{"formula": "monoclinic Ba2AuO3", "sg": "C2/m, monoclinic", "xc": "r2SCAN meta-GGA", "calculated direct band gap [eV]": 2.20}
{"formula": "orthorhombic LiAu(OH)2", "sg": "Ibam, orthorhombic", "xc": "HSE06 hybrid DFT", "calculated direct band gap [eV]": 2.18}
{"formula": "SrZnF4", "sg": "I41/a", "xc": "r2SCAN meta-GGA", "calculated direct band gap [eV]": 5.91}
{"formula": "monoclinic GeBrCl", "sg": "Pc, monoclinic", "xc": "HSE06 hybrid DFT", "calculated direct band gap [eV]": 3.22}
{"formula": "Cu3PSe4", "sg": "Pmn21", "xc": "HSE06 hybrid DFT", "calculated direct band gap [eV]": 1.07, "experiment": "optical gap 1.4 eV (at room temperature, by diffuse reflectance, on a powder)"}
{"formula": "triclinic Ge4HBr3·2H2O", "sg": "P1, triclinic", "xc": "HSE06 hybrid DFT", "calculated direct band gap [eV]": 1.32}
{"formula": "rhombohedral CsTaB6O12", "sg": "R-3, rhombohedral", "xc": "HSE06 hybrid DFT", "calculated direct band gap [eV]": 6.53}
{"formula": "monoclinic La(CN2)Cl", "sg": "P21/m, monoclinic", "xc": "HSE06 hybrid DFT", "calculated direct band gap [eV]": 5.06}
{"formula": "monoclinic SrSiN2", "sg": "P21/c, monoclinic", "xc": "HSE06 hybrid DFT", "calculated direct band gap [eV]": 4.22, "experiment": "band gap 4.2 eV (powder, diffuse reflectance)"}
{"formula": "tetragonal Na2HgO2", "sg": "I4/mmm, tetragonal", "xc": "HSE06 hybrid DFT", "calculated direct band gap [eV]": 3.05}
{"formula": "tetragonal GePoO4", "sg": "I41/amd, tetragonal", "xc": "HSE06 hybrid DFT", "calculated direct band gap [eV]": 4.78}
{"formula": "orthorhombic BaGa2Br5Cl", "sg": "P212121, orthorhombic", "xc": "HSE06 hybrid DFT", "calculated direct band gap [eV]": 4.49}
{"formula": "orthorhombic Ca2MgAsN", "sg": "Ima2, orthorhombic", "xc": "HSE06 hybrid DFT", "calculated direct band gap [eV]": 1.73}
{"formula": "rhombohedral ordered K0.25Na0.75H", "sg": "R-3m, rhombohedral", "xc": "HSE06 hybrid DFT", "calculated direct band gap [eV]": 4.71}
{"formula": "hexagonal ScHSe", "sg": "P-6m2, hexagonal", "xc": "HSE06 hybrid DFT", "calculated direct band gap [eV]": 1.47}
{"formula": "Hg3Ge3Si5O17", "sg": "C2", "xc": "HSE06 hybrid DFT", "calculated direct band gap [eV]": 2.56}
{"formula": "orthorhombic Rb2PdSe2", "sg": "Immm, orthorhombic", "xc": "HSE06 hybrid DFT", "calculated direct band gap [eV]": 2.45}
{"formula": "monoclinic RuSi2P2", "sg": "Cc, monoclinic", "xc": "HSE06 hybrid DFT", "calculated direct band gap [eV]": 1.44}
{"formula": "K2Ti2O5", "sg": "C2/m", "xc": "r2SCAN meta-GGA", "calculated direct band gap [eV]": 3.81}
{"formula": "Ta2B2O7(C2O4)", "sg": "Amm2", "xc": "r2SCAN+rVV10", "calculated direct band gap [eV]": 4.02}
{"formula": "monoclinic LiCa4N2F3", "sg": "C2/m, monoclinic", "xc": "HSE06 hybrid DFT", "calculated direct band gap [eV]": 3.31}
{"formula": "tetragonal Tl2InTaTe4", "sg": "I-42m, tetragonal", "xc": "HSE06 hybrid DFT", "calculated direct band gap [eV]": 1.60}
{"formula": "rhombohedral HgBC4N4", "sg": "R-3, rhombohedral", "xc": "HSE06 hybrid DFT", "calculated direct band gap [eV]": 5.61}
{"formula": "LiSnP", "sg": "P63mc", "xc": "HSE06 hybrid DFT", "calculated direct band gap [eV]": 1.82}
{"formula": "tetragonal BaNH", "sg": "I4mm, tetragonal", "xc": "HSE06 hybrid DFT", "calculated direct band gap [eV]": 2.71}
{"formula": "tetragonal AlCH", "sg": "P4/nmm, tetragonal", "xc": "HSE06 hybrid DFT", "calculated direct band gap [eV]": 1.72}
{"formula": "rhombohedral Ca2PI", "sg": "R-3m, rhombohedral", "xc": "HSE06 hybrid DFT", "calculated direct band gap [eV]": 2.68}
{"formula": "rhombohedral GeI2", "sg": "R-3m, rhombohedral", "xc": "HSE06 hybrid DFT", "calculated direct band gap [eV]": 2.69, "experiment": "GeI2 (P-3m1): band gap 2.59 eV (optical measurement)"}
{"formula": "IrSbS", "sg": "Pca21", "xc": "HSE06 hybrid DFT", "calculated direct band gap [eV]": 2.31}
{"formula": "wurtzite InN", "sg": "P63mc, hexagonal", "xc": "HSE06 hybrid DFT", "calculated direct band gap [eV]": 0.71, "crystallographic density D_x [g/cm3]": 6.92, "signed distance to the hull of all other phases (positive above) [meV per atom]": 74, "experiment": "band gap 0.69 eV, density 6.78 g/cm³ (wurtzite)"}
{"formula": "tetragonal Cd6Se5Br2", "sg": "I-4m2, tetragonal", "xc": "HSE06 hybrid DFT", "calculated direct band gap [eV]": 1.85}
{"formula": "KC4N3", "sg": "Pmmn", "xc": "HSE06 hybrid DFT", "calculated direct band gap [eV]": 5.07}